Task: estimate the r2SCAN+rVV10 result for 1T-ZrTe2 in P-3m1.
Answer: ΔHf -1.06 eV atom⁻¹
In the lab, it shows a formation enthalpy of -294.1 kJ/mol, or -1.016 eV/atom (powder, 298.15 K, fluorine combustion calorimetry).

Task: estimate the r²SCAN result for MoNZr in P4/nmm.
Answer: ΔHf -1.27 eV atom⁻¹

Q: What does r²SCAN give for MgO4Y2 in Pnma?
A: The ΔHf is -3.52 eV atom⁻¹.

Task: estimate the r²SCAN result for D03 AlCu3.
Answer: ΔHf -0.18 eV atom⁻¹
As measured, AlCu3 (phase not stated) has a formation enthalpy of -16.8 kcal/mol (298 K).

Q: What does r2SCAN+U give for Cs2Fe2HfO11P2 in R32?
A: The ΔHf is -2.54 eV atom⁻¹.

Q: What does r2SCAN+U give for rhombohedral lithium iron(III) phosphate?
A: The ΔHf is -2.38 eV atom⁻¹.

Task: estimate the r2SCAN+U result for FeO7P2Sr in P2_1/c.
Answer: ΔHf -2.69 eV atom⁻¹

Q: What does r2SCAN+rVV10 give for IrLi2Se5Te in P2_1/c?
A: The ΔHf is -0.60 eV atom⁻¹.

Q: What does r2SCAN+rVV10 give for KP in P212121?
A: The ΔHf is -0.56 eV atom⁻¹.

Q: What does r2SCAN+rVV10 give for Mg3P4W in P-1?
A: The ΔHf is -0.54 eV atom⁻¹.

Task: estimate the r²SCAN result for Co8GeNi in Cmmm.
Answer: ΔHf -0.01 eV atom⁻¹

Task: estimate the r²SCAN result for HfIn in Pbcm (non-spin-polarized).
Answer: ΔHf -0.23 eV atom⁻¹